| crystal | symmetry | system | measured | theory | remark | result |
|---|---|---|---|---|---|---|
| Zr3PtS8 | R-3m | ε_biax = -2% in the (11-20) plane | - | DFT-r2SCAN | - | direction-averaged hole mass mh (harmonic mean) 0.599 m₀ |
| TiMo2N3 | P-6m2 | - | - | DFT-PBE | without LO-TO splitting | top zone-centre optical mode 590 cm⁻¹ |
| NbSn3Se8 | P-6m2 | +1.2% uniaxial strain along [11-20] | - | PBE+D3(BJ) | - | density of states within about 0.4 eV of the Fermi energy 0.500 states/eV per atom; E_strain 0.874 meV atom⁻¹; σ_uniaxial (tensile > 0) 1.044 GPa |
| ordered K0.5Li0.5TaO3 | R3 | - | - | HSE06@PBE | - | theoretical band gap 4.44 eV |
| ordered InSe0.75S0.25 | P3m1 | - | - | PBEsol+D3 | doubtful: the gap is so narrow that the bands may be inverted | direction-averaged hole mass mh (harmonic mean) 0.097 m₀ |
| CuAgCl2 | P-4m2 | under 4 GPa pressure | - | MACE-MPA-0 (machine-learned potential) | doubtful: it relaxed to a cell whose proportions differ from the given one's by over 8% | volume 21.5 Å³ per atom |
| ordered In0.5Ga0.5P | Cm | under 2 GPa pressure | - | PET-OMAD-S (machine-learned potential) | - | volume 22.0 Å³ per atom |
| HgZn2O3 | C2 | - | - | MACE-MPA-0 (machine-learned potential) | - | ΔHf -1.12 eV atom⁻¹ |
| Cs6OCl4 | R-3c | ε_biax = -1% in the (0001) plane | - | DFT-HSE06 | - | theoretical minimum direct band gap 3.124 eV |
| GePb3C4 | Pmm2 | - | - | r2SCAN+rVV10 | - | theoretical density 9.140 g/cm³; ⟨dNN⟩ 2.056 angstrom; cell parameter a 2.735 angstrom; lattice parameter b 3.123 angstrom; cell length c 15.79 angstrom; mean distance between the Pb site and its first-shell neighbors 2.942 angstrom |
| Sn3Si5 | Cmm2 | on the lattice of Ge3Si5 | - | DFT (LDA) | - | density of states within about 0.2 eV of the Fermi energy 0.059 states/eV per atom |
| zinc-blende SiGe | F-43m | - | Si0.5Ge0.5 (diamond-type random alloy, Fd-3m): highest zone-centre phonon 490 cm⁻¹ (film, 300 K, Raman scattering) | DFT-PBE | without LO-TO splitting | top zone-centre optical mode 397 cm⁻¹ |
| SiO2 | Ibam | at 8 GPa | SiO2 (P3221) at ambient pressure: volume 12.58 Å³/atom (298 K, diffraction) | PBE+D3(BJ) | - | volume 10.5 Å³ per atom |
| Cd4Se3Te | P3m1 | - | - | DFT-PBEsol | - | K0 48 GPa |
| AgCu3Co2Sn2 | Amm2 | - | - | DFT-PBEsol | - | net magnetic moment μ 0.21 μ_B/atom |
| Ag2SnCSiO7 | P21/m | - | - | DFT-PBEsol | - | volume 13.3 Å³ per atom |